When monoclinic Li3AuB4C4 [P2/m] is calculated with DFT (PBE), the electronic density of states near the Fermi level (within about 0.4 eV) is 0.074 states/eV per atom. When cubic Swarts reagent (SbF3) [Fm-3m] is calculated with DFT-LDA, the cell volume per atom is 10.7 Å3/atom. As measured, SbF3 (Ama2) has a volume of 16.76 Å³/atom (diffraction).